First-principles data

| Formula | Symmetry | Method | Result | experimental value |
|---|---|---|---|---|
| Si$_{2}$OI$_{2}$ | No. 12 | r²SCAN+D4 | m*$_{DOS}$,e 0.60 m_0; closest approach in energy of the next band to the lowest conduction band in the vicinity of the CBM 1.39 eV; effective electron mass m$_{n}$* in the direction of lowest mass 0.14 m_0; effective electron mass m$_{n}$* in the direction of largest mass 2.28 m_0; vertical energy gap from the conduction band edge to the next band up 1.43 eV; hole density-of-states effective mass 0.57 m_0 | - |
| ZnSrO$_{2}$ | No. 62 | r2SCAN meta-GGA | m*$_{DOS}$,e 0.34 m_0; effective electron mass m$_{n}$* in the direction of lowest mass 0.31 m_0; effective electron mass m$_{n}$* in the direction of largest mass 0.39 m_0; vertical energy gap from the conduction band edge to the next band up 1.68 eV; hole density-of-states effective mass 7.04 m_0; lowest hole effective mass in any crystal direction 0.84 m_0 | - |
| TeSe5 | C2 | r2SCAN meta-GGA | m*$_{DOS}$,e 0.20 m_0; effective electron mass m$_{n}$* in the direction of lowest mass 0.10 m_0; effective electron mass m$_{n}$* in the direction of largest mass 0.18 m_0; vertical energy gap from the conduction band edge to the next band up 1.59 eV; hole density-of-states effective mass 1.46 m_0; lowest hole effective mass in any crystal direction 0.20 m_0 | - |
| Zn$_{3}$Tl$_{2}$SeS$_{4}$ | No. 160 | r²SCAN+rVV10 | m*$_{DOS}$,e 1.61 m_0; effective electron mass m$_{n}$* in the direction of lowest mass 0.66 m_0; effective electron mass m$_{n}$* in the direction of largest mass 1.25 m_0; vertical energy gap from the conduction band edge to the next band up 0.93 eV; hole density-of-states effective mass 3.15 m_0; lowest hole effective mass in any crystal direction 0.57 m_0 | - |
| cubic HfK$_{2}$Cl$_{6}$ | - | r²SCAN+rVV10 | m*$_{DOS}$,e 6.03 m_0; effective electron mass m$_{n}$* in the direction of lowest mass 1.88 m_0; effective electron mass m$_{n}$* in the direction of largest mass 1.88 m_0; vertical energy gap from the conduction band edge to the next band up 0.00 eV; hole density-of-states effective mass 7.41 m_0; lowest hole effective mass in any crystal direction 1.83 m_0 | - |
| 1T-SnSe$_{2}$ | - | r²SCAN+rVV10 | m*$_{DOS}$,e 1.26 m_0; effective electron mass m$_{n}$* in the direction of lowest mass 0.31 m_0; effective electron mass m$_{n}$* in the direction of largest mass 0.49 m_0; vertical energy gap from the conduction band edge to the next band up 3.75 eV; hole density-of-states effective mass 4.92 m_0; lowest hole effective mass in any crystal direction 0.64 m_0 | electron mass 2.9 m_e (trigonal, density-of-states) |
| SnCsI$_{2}$Cl | No. 26 | r²SCAN+rVV10 | m*$_{DOS}$,e 0.47 m_0; effective electron mass m$_{n}$* in the direction of lowest mass 0.06 m_0; effective electron mass m$_{n}$* in the direction of largest mass 1.52 m_0; vertical energy gap from the conduction band edge to the next band up 0.52 eV; hole density-of-states effective mass 0.16 m_0; lowest hole effective mass in any crystal direction 0.08 m_0 | - |
| PbO | P4/nmm | r2SCAN meta-GGA | m*$_{DOS}$,e 0.822 m_0; effective electron mass m$_{n}$* in the direction of lowest mass 0.495 m_0; effective electron mass m$_{n}$* in the direction of largest mass 0.528 m_0; vertical energy gap from the conduction band edge to the next band up 0.00 eV; hole density-of-states effective mass 2.92 m_0; lowest hole effective mass in any crystal direction 0.653 m_0 | - |
| ordered W$_{0.5}$Mo$_{0.5}$SeS | No. 187 | r²SCAN+D4 | m*$_{DOS}$,e 1.94 m_0; closest approach in energy of the next band to the lowest conduction band in the vicinity of the CBM 1.32 eV; effective electron mass m$_{n}$* in the direction of lowest mass 0.42 m_0; vertical energy gap from the conduction band edge to the next band up 1.35 eV; hole density-of-states effective mass 1.00 m_0; closest approach in energy of the top valence band to the next lower band around the VBM 0.44 eV | - |
| AlPS$_{4}$ | No. 23 | r2SCAN meta-GGA | m*$_{DOS}$,e 1.09 m_0; electron effective mass along the lightest direction (r2SCAN) 0.68 m_0; effective electron mass m$_{n}$* in the direction of largest mass 2.04 m_0; vertical energy gap from the conduction band edge to the next band up 1.48 eV; hole density-of-states effective mass 3.00 m_0; lowest hole effective mass in any crystal direction 1.30 m_0 | - |
| WMo2S6 | Cm | r²SCAN+D4 | m*$_{DOS}$,e 2.02 m_0; closest approach in energy of the next band to the lowest conduction band in the vicinity of the CBM 0.25 eV; effective electron mass m$_{n}$* in the direction of lowest mass 0.43 m_0; effective electron mass m$_{n}$* in the direction of largest mass 31.88 m_0; vertical energy gap from the conduction band edge to the next band up 0.29 eV; hole density-of-states effective mass 0.81 m_0 | - |
| ReTlO$_{4}$ | No. 88 | r²SCAN+rVV10 | m*$_{DOS}$,e 4.53 m_0; effective electron mass m$_{n}$* in the direction of lowest mass 0.94 m_0; effective electron mass m$_{n}$* in the direction of largest mass 11.97 m_0; vertical energy gap from the conduction band edge to the next band up 0.55 eV; hole density-of-states effective mass 4.32 m_0; lowest hole effective mass in any crystal direction 1.22 m_0 | - |
| chalcopyrite GaCuS$_{2}$ | - | r2SCAN meta-GGA | m*$_{DOS}$,e 0.18 m_0; effective electron mass m$_{n}$* in the direction of lowest mass 0.18 m_0; effective electron mass m$_{n}$* in the direction of largest mass 0.19 m_0; vertical energy gap from the conduction band edge to the next band up 1.11 eV; hole density-of-states effective mass 0.94 m_0; lowest hole effective mass in any crystal direction 0.71 m_0 | electron mass 0.13 m_e (phase-shift-difference), hole mass 0.69 m_e (single crystal, Hall-effect analysis) |
| InBiCs$_{2}$Br$_{6}$ | No. 87 | r²SCAN+rVV10 | m*$_{DOS}$,e 0.46 m_0; effective electron mass m$_{n}$* in the direction of lowest mass 0.08 m_0; effective electron mass m$_{n}$* in the direction of largest mass 1.22 m_0; vertical energy gap from the conduction band edge to the next band up 0.24 eV; hole density-of-states effective mass 0.12 m_0; lowest hole effective mass in any crystal direction 0.10 m_0 | - |
| Sn$_{2}$HfS$_{6}$ | No. 164 | r²SCAN+rVV10 | m*$_{DOS}$,e 1.82 m_0; effective electron mass m$_{n}$* in the direction of lowest mass 0.40 m_0; effective electron mass m$_{n}$* in the direction of largest mass 6.52 m_0; vertical energy gap from the conduction band edge to the next band up 0.26 eV; hole density-of-states effective mass 4.26 m_0; lowest hole effective mass in any crystal direction 0.65 m_0 | - |
| HgCsCl$_{3}$ | No. 154 | r²SCAN+rVV10 | m*$_{DOS}$,e 0.46 m_0; effective electron mass m$_{n}$* in the direction of lowest mass 0.42 m_0; effective electron mass m$_{n}$* in the direction of largest mass 0.49 m_0; vertical energy gap from the conduction band edge to the next band up 2.56 eV; hole density-of-states effective mass 1.96 m_0; lowest hole effective mass in any crystal direction 0.87 m_0 | - |